Compound, Space group, System, Functional, Remark, Result, expt.
TiSn3S8, R-3m, -, GGA-PBE, -, theoretical min. direct gap 0.518 eV, -
AlInGa2S6, R3, -, GW (G0W0@PBE), "doubtful: the step to a band edge, which was taken from another method's bands, may not hold here", theoretical band gap 1.78 eV, -
β-Y2Si2O7, C2/m, +3% biaxial strain in the (001) plane, GGA-PBEsol, -, lattice constant a 7.063 Å; cell length b 9.234 Å; unit-cell parameter c 4.587 Å; density 3.936 g/cm3; average distance from each atom to its closest neighbor 1.752 Å; shortest Si–X distance (X in the first shell) 1.637 Å, "Y2Si2O7 (C2/m): a = 6.873, b = 8.97, c = 4.718 Å (298 K, on the paper's own axes); unstrained Y2Si2O7 (β, C2/m): density 4.02 g/cm³ (theoretical (X-ray) density)"
cubic LaAlO3, Pm-3m, +2% uniaxial strain along [001], PET-OMat-S (machine-learned potential), -, average volume per atom 11.2 A^3/atom, unstrained LaAlO3 (Pm-3m): volume 11.08 Å³/atom (diffraction)
Sr2GdAu8Sn3, Pnnm, -, PBE+U, -, largest local spin magnetic moment μ_spin 6.920 μ_B, -
wurtzite aluminum nitride, P6_3mc, -, PBE0@PBE, -, theoretical band gap 6.19 eV, "band gap 6.0 eV (wurtzite, 300 K)"
Ag2CuSn, P2_1/m, "biaxial ε∥ = +1.5%, (100) plane", PET-OMAD-S (machine-learned potential), -, strain energy per atom 2.192 meV atom⁻¹; average of the two in-plane principal stresses (tension taken as positive) 1.206 GPa, -
Mg3Fe3As4, P-43m, -, GGA-PBEsol, not the ground state; without LO-TO splitting, highest Γ-point phonon frequency 306 cm^-1, -
Ru7Pt3, Amm2, [001] axis strained uniaxially by -2.4%, DFT-LDA, -, density of electronic states g(E) within roughly 0.2 eV on either side of the Fermi level 1.008 states/eV per atom, -
AuCu3-type YSn3, Pm-3m, [111] axis strained uniaxially by -3.6%, DFT-LDA, doubtful, density of electronic states g(E) within roughly 0.2 eV on either side of the Fermi level 0.486 states/eV per atom, -
Tl2SrPbI6, C2/m, -, r²SCAN, -, theoretical min. direct gap 2.880 eV, -
Pb3ZrTi2O9, Cmmm, at a pressure of 1.5 GPa, r²SCAN, -, average volume per atom 12.9 A^3/atom, -
NaO (sodium peroxide), Immm, -, HSE06@PBE, -, theoretical min. direct gap 4.085 eV, -
Li7VO6, R3, -, GGA-PBEsol, -, minimum optical phonon frequency ω_min at the Γ point (imaginary modes negative) 176.4 cm^-1; average ε∞ 4.629; zero-frequency electronic refractive index (directional average) 2.151, -
ordered SnZr0.5Ti0.5O3, Amm2, -, MACE-MPA-0 (machine-learned potential), -, minimum optical phonon frequency ω_min at the Γ point (imaginary modes negative) -83.26 cm^-1, -
In5N2As3, C2, "biaxial ε∥ = -1%, (001) plane", GGA-PBEsol, -, strain energy per atom 1.638 meV atom⁻¹; average of the two in-plane principal stresses (tension taken as positive) -1.182 GPa, -
LiBiO3 (lithium bismuthate), R-3c, "biaxial ε∥ = -1%, (0001) plane", MACE-MPA-0 (machine-learned potential), -, strain energy per atom 1.540 meV atom⁻¹; average of the two in-plane principal stresses (tension taken as positive) -1.987 GPa, -
ordered Mg0.6Zn0.4O, R-3m, -, B3LYP+D3(BJ)-ATM, -, theoretical band gap 4.39 eV, -
LuAlO3 (LuAP), R32, -, GGA-PBE, doubtful: it includes the strain energy of another functional's geometry, enthalpy of formation -3.04 eV per atom, -
Pb2CO2, I-4m2, -, MACE-MPA-0+D3(BJ) (machine-learned potential), without LO-TO splitting, highest Γ-point phonon frequency 512 cm^-1, -
AlIn2Ga3N6, Cm, [100] axis strained uniaxially by +1.5%, GLLB-SC, -, harmonic mean of the directional hole effective masses 0.442 m₀, -
Pt2Mo-type MoNi2, -, "biaxial ε∥ = -1%, (001) plane", PET-MAD-S 1.6 (machine-learned potential), -, average volume per atom 11.9 A^3/atom, -
Cu2CoSiS4, I-42m, "+1.6% biaxial strain in the (001) plane, other dimensions held", GGA-PBEsol, -, magnetic moment per atom 0.00 Bohr magnetons per atom, -
cubic CuTi2S4, -, "biaxial ε∥ = +2%, (001) plane", DFT-LDA, -, average volume per atom 17.0 A^3/atom, "unstrained CuTi2S4 (Fd-3m): volume 17.89 Å³/atom (293 K, diffraction)"
monoclinic HfO2, P21/c, -1.5% biaxial strain in the (100) plane, GGA-PBE, -, theoretical band gap 3.96 eV, "unstrained HfO2 (monoclinic, P21/c): band gap 5.8 eV"
HfSSe, C2/m, +2.25% shear deformation between [010] and [001], GW (G0W0@PBE), -, theoretical min. direct gap 1.143 eV, -
ordered CdS0.5Se0.5, P-4m2, "biaxial ε∥ = -1.5%, (110) plane", GGA-PBE, -, lattice constant a 4.304 Å; unit-cell parameter c 11.94 Å; density 5.047 g/cm3; average distance from each atom to its closest neighbor 2.608 Å; shortest S–X distance (X in the first shell) 2.574 Å; largest S–ligand distance in the first coordination shell 2.577 Å, -
CuAu-ordered InGaP2, P-4m2, -, GW (G0W0@LDA), -, theoretical min. direct gap 1.509 eV, "Ga0.5In0.5P (alloy, F-43m): band gap 1.98 eV"
SrI2 (strontium iodide), Fm-3m, "biaxial ε∥ = -1.5%, (001) plane", GGA-PBE, -, theoretical band gap 3.07 eV, -
HfZrTiN3, P3m1, "biaxial ε∥ = +3%, (0001) plane", GGA-PBE, -, density of electronic states g(E) within roughly 0.2 eV on either side of the Fermi level 0.352 states/eV per atom, -
Mg6O5S, P2/m, "-2.25% strain along the [010] axis, no transverse cell relaxation", DFT-LDA, -, electron band mass 0.31 m₀, -
anatase titanium dioxide, I4_1/amd, -, GGA-PBEsol, -, elastic tensor component C33 194.5 GPa; elastic tensor component C44 46.00 GPa; ν_VRH 0.363; polycrystalline longitudinal elastic wave velocity vl 8.316 km s⁻¹; polycrystalline transverse sound velocity 3.853 km s⁻¹; θD from elastic constants 574.3 K, "TiO2 (phase not stated): longitudinal speed of sound 9.26 km/s (298 K), transverse speed of sound 5.13 km/s (298 K), Debye temperature 760 K (calorimetric, low-temperature limit); TiO2 (tetragonal): Poisson's ratio 0.268 (293 K, polycrystal average from single-crystal data)"